Calculated properties

We ran DFT-PBEsol on Ti2ZrRuN4 (No. 187) (at 3 GPa) and found that its calculated E_gap is 0.00 eV.
When vacancy-ordered double perovskite cesium hexabromotellurate is calculated with DD-PBE0, the calculated E_gap is 3.43 eV. In experiments on it, the optical gap is 1.9 eV (powder, absorption edge).
We ran AM05 on In2Al2NP3 (P3m1) (on the lattice of Ga2Al2NP3) and found that its calculated E_gap is 0.00 eV.
We ran HSE06+D3(BJ) on C26H12F6N2S4 (No. 2) and found that its calculated E_gap is 2.00 eV.
We ran HSEsol on inverse perovskite Ti3InN (-1.2% (111) biaxial strain) and found that its calculated E_gap is 0.00 eV.
We ran DFT-r2SCAN on Sn2Mg3S4Se (No. 160) and found that its calculated E_gap is 0.45 eV.
We ran optB88-vdW on SnReS4 (P2/m) (on the lattice of SnReSe4) and found that its calculated E_gap is 0.00 eV.
We ran DFT-HSE06 on Bi3SbV4O16 (No. 3) and found that its calculated E_gap is 3.03 eV.
When SrAg2Se2 (No. 15) is calculated with DFT-HSE06, the calculated E_gap is 1.57 eV.
When selenium(VI) fluoride (SeF6) (No. 229) (at 6 GPa) is calculated with MN15-L, the calculated E_gap is 6.31 eV.
When Ir3Pd (No. 59) (same cell size and shape as Co3Pd) is calculated with MS-PBEl, the calculated E_gap is 0.00 eV.
When Co2B3 (No. 194) is calculated with HISS, the calculated E_gap is 0.00 eV.
When ordered Cd0.8Zn0.2S (No. 160) (+0.8% (0001) biaxial strain) is calculated with DFT-HSE06, the calculated E_gap is 2.22 eV.
We ran r2SCANh on Zn6S2Te3Se (No. 1) (at 1 GPa) and found that its calculated E_gap is 2.29 eV.
We ran MGGAC on SeO2 (Aea2) and found that its calculated E_gap is 1.79 eV.
We ran DFT-HSE06 on TiAu4 (I4/m) (+1.5% uniaxial strain along [110]) and found that its calculated E_gap is 0.00 eV.
When Sc2CoRh3Sn2 (No. 69) (+3% strain along the [100] axis, no transverse cell relaxation) is calculated with DFT-r2SCAN, the calculated E_gap is 0.00 eV.
When Cr6CoAl (No. 123) is calculated with DFT-PBEsol (remark: doubtful), the calculated E_gap is 0.00 eV.
We ran DFT-PBEsol on ScPb2VO6 (No. 123) and found that its calculated E_gap is 0.00 eV.
When FeGaAl (No. 107) is calculated with DFT (LDA), the calculated E_gap is 0.00 eV.
We ran DFT (LDA) on BiAs5Se6Te3 (No. 156) and found that its calculated E_gap is 0.29 eV.
We ran DFT-HSE06 on Fr3CuAg2Sb2 (No. 12) and found that its calculated E_gap is 1.72 eV.
We ran TASK on Sc2VAsO8 (No. 82) (uniaxial strain ∥ [001]: +1%) and found that its calculated E_gap is 3.34 eV.
When ordered Hf0.5Ti1.5SiC3 (No. 156) is calculated with DFT-HSE06, the calculated E_gap is 1.42 eV.
We ran DFT-HSE06 on Ca2SbPO6 (No. 63) and found that its calculated E_gap is 4.20 eV.
We ran DFT-PBEsol on Cu7Sn3 (No. 12) (same cell size and shape as Ni7Sn3) and found that its calculated E_gap is 0.00 eV.
We ran BEEF-vdW on Ti3Nb3Ge4 (No. 38) (+1% (001) biaxial strain) and found that its calculated E_gap is 0.00 eV.
When C16H24Cl2N2O4 (No. 2) (-1% (001) biaxial strain) is calculated with HSE06+D3, the calculated E_gap is 2.59 eV.
When SnAu2InBi (No. 156) is calculated with HISS, the calculated E_gap is 0.00 eV.
We ran DFT-HSE06 on Ru2As3P (Pm) (+2.4% biaxial strain in the (001) plane, other dimensions held) and found that its calculated E_gap is 0.81 eV.
We ran r2SCAN+D3(BJ) on cinnabar (HgS) (P3221) (+1.5% biaxial strain in the (11-20) plane) (remark: doubtful: two programs disagree under rev-vdW-DF2) and found that its calculated E_gap is 1.72 eV. Experiment gives unstrained HgS (P3221) a band gap of 2.0 eV.
We ran DFT-HSE06 on lithium orthothiophosphate (Li3PS4) (No. 121) and found that its calculated E_gap is 4.09 eV.